Computed values

formula; symmetry; case; functional; result; lab value
RbK2ReO4; I-4, no. 82; under 15 GPa pressure; r2SCAN; calculated smallest direct gap 2.688 eV; -
KSbS2; C2/c, no. 15; under uniaxial strain of +1.5% in the [010] direction; HSE06; calculated smallest direct gap 2.350 eV; unstrained KSbS2 (C2/c): band gap 1.67 eV (polycrystal, 300 K, database entry flagged as not calculated)
rhombohedral barium titanate; R3m, no. 160; -; SCAN0; calculated smallest direct gap 5.174 eV; BaTiO3 (P4mm): smallest direct gap 3.05 eV (298 K, optical absorption)
Bi2ScAlO6; R3, no. 146; (0001) in-plane biaxial strain of -0.75%; N12-SX; calculated smallest direct gap 4.323 eV; -
GeSi3; Pmmn, no. 59; -; LDA; calculated smallest direct gap 0.564 eV; -
ZnS2; Pa-3; -; PBEsol; calculated smallest direct gap 1.543 eV; -
Ge2Si; P3m1; -0.75% biaxial strain in the (0001) plane; GW (G₀W₀@HSE06); calculated smallest direct gap 1.833 eV; -
AuGaTe2; P1, no. 1; (001) in-plane biaxial strain of +0.5%; PBEsol+D3; calculated smallest direct gap 0.818 eV; -
Ag2HgSiS2Se2; Fmm2, no. 42; -; HSE06; calculated smallest direct gap 1.320 eV; -
Ir4Sb4Se3S; R3, no. 146; -; HSE06; calculated smallest direct gap 2.124 eV; -
CaMo2O4; I41/amd, no. 141; under uniaxial strain of +1.2% in the [100] direction; r2SCANh; "calculated smallest direct gap 2.009 eV; largest spin moment on one atom 2.270 μB"; -
Cs2SeI4; I4/mmm; -2.4% biaxial strain in the (001) plane; r2SCAN; calculated smallest direct gap 1.805 eV; -